V3O2F4 (space group P42/mnm)
functional: r2SCAN
volume per atom: 11.2 Å3/atom

CsCr(SO4)2 (space group C2/m)
functional: r2SCAN+U
volume per atom: 15.1 Å3/atom

Li2MgF4 (space group R-3m)
functional: r2SCAN+rVV10
volume per atom: 11.1 Å3/atom

Na2MnCl4 (space group Pbam)
functional: r2SCAN
volume per atom: 22.5 Å3/atom
experiment: volume 22.66 Å³/atom (diffraction)

Na2CaSb2 (space group P4/mbm)
functional: r2SCAN+rVV10
volume per atom: 30.9 Å3/atom

Na3Ag4Te4 (space group P4mm)
functional: r2SCAN+rVV10
volume per atom: 26.5 Å3/atom

LiMn2F6 (space group Pc)
functional: r2SCAN+U
volume per atom: 11.9 Å3/atom

ThCCl (space group P-3m1)
functional: r2SCAN+rVV10
volume per atom: 22.1 Å3/atom

Sm2Pt2Pb (space group P4/mbm)
functional: PBE
volume per atom: 23.9 Å3/atom

RbMn(OH)4 (space group P-1)
functional: r2SCAN+U+rVV10
volume per atom: 11.2 Å3/atom

2H-WSeS
functional: r2SCAN+rVV10
volume per atom: 19.3 Å3/atom

EuCoO3 (space group Pnma)
functional: r2SCAN
volume per atom: 10.5 Å3/atom